Formula, Space group, Theory, Remark, Result, measured
LiVN2, Pna21, r²SCAN, -, theoretical min. direct gap 1.96 eV, -
RuCu6O8, P-1, r²SCAN, -, theoretical min. direct gap 0.55 eV, -
MoV2O6, P4_2/mnm, r2SCANh, -, theoretical min. direct gap 1.14 eV; volumetric mass density 5.21 g/cc; formation energy ΔE_cp relative to the most competing phases 15 meV/atom, -
MoSiC2, P6_3mc, HSE, -, theoretical min. direct gap 0.98 eV, -
AgI, F-43m, HSE, -, theoretical min. direct gap 2.50 eV, band gap 2.8 eV (zincblende)
Ge2TeS6, C2/c, r2SCAN+rVV10, -, theoretical min. direct gap 0.96 eV, -
Ta4HgO11, Ima2, r2SCANh, -, theoretical min. direct gap 4.45 eV; theoretical band gap with SOC 4.37 eV; volumetric mass density 9.21 g/cc; formation energy ΔE_cp relative to the most competing phases 8 meV/atom, -
Cu4O3, I4_1/amd, r²SCAN, -, theoretical min. direct gap 0.71 eV, "Cu4O3 (tetragonal paramelaconite, I41/amd): smallest direct gap 1.65 eV (film, UV-vis transmittance and reflectance)"
Nb3O2Br2F9, P-1, HSE, -, theoretical min. direct gap 2.31 eV, -
TaAg2SbO6, P23, r2SCAN+rVV10, -, theoretical min. direct gap 1.75 eV, -
NiTeSe5, P1, r2SCAN+rVV10, -, theoretical min. direct gap 0.30 eV, -
MoGa2BaS6, Pc, r²SCAN, -, theoretical min. direct gap 0.75 eV, -
Mn2Si3O8, P-4, HSE, -, theoretical min. direct gap 2.39 eV, -
Sr3SnOSe4, Cmc21, r²SCAN, -, theoretical min. direct gap 2.17 eV, -
RuV2Si6, Cccm, r²SCAN, -, theoretical min. direct gap 0.35 eV; theoretical band gap with SOC 0.13 eV, -
SmCs3Sb2, Ibam, HSE, 4f levels left out, theoretical min. direct gap 1.43 eV; theoretical band gap with SOC 1.39 eV, -
NbZnF6, P-1, r²SCAN, -, theoretical min. direct gap 0.86 eV, -
N3Cl, Cmc2_1, HSE06+D3, -, theoretical min. direct gap 3.89 eV; volumetric mass density 1.77 g/cc; formation energy ΔE_cp relative to the most competing phases 832 meV/atom, -
FeCrS3, R3c, HSE, -, theoretical min. direct gap 1.69 eV, -
HgCu4S3, Amm2, HSEsol, -, theoretical min. direct gap 0.97 eV; volumetric mass density 6.74 g/cc; formation energy ΔE_cp relative to the most competing phases 38 meV/atom, -
IrTiF5, R-3, r2SCAN+U, -, theoretical min. direct gap 0.29 eV, -
Sc3AsO6, P21/c, r2SCAN+rVV10, -, theoretical min. direct gap 3.50 eV, -
AgBaP, P-6m2, HSEsol, -, theoretical min. direct gap 1.44 eV; theoretical band gap with SOC 0.57 eV; volumetric mass density 6.05 g/cc; formation energy ΔE_cp relative to the most competing phases 20 meV/atom, -
rhombohedral CeBaO3, -, HSE, -, theoretical min. direct gap 4.13 eV, "CeBaO3 (perovskite, Pnma): band gap 3.2 eV"
NbAlAcNaO6, R3, HSE, -, theoretical min. direct gap 4.48 eV, -
SrFeN, Cmcm, HSE, -, theoretical min. direct gap 0.83 eV, -
HfInPSe6, C2/m, r2SCAN+rVV10, -, theoretical min. direct gap 0.53 eV, -
Zn2Ga2O5, Pmc21, r²SCAN, -, theoretical min. direct gap 2.05 eV, -
Fe3LaBaO7, Cmm2, r2SCAN+U, -, theoretical min. direct gap 2.91 eV, -
B3O3N, Cm, HSE, -, theoretical min. direct gap 7.28 eV, -
AgRuO(PO4), C2/c, HSE06+D3, -, theoretical min. direct gap 1.95 eV; volumetric mass density 5.84 g/cc, -
Ba5P2F4, P3m1, HSE, -, theoretical min. direct gap 1.69 eV; theoretical band gap with SOC 1.69 eV, -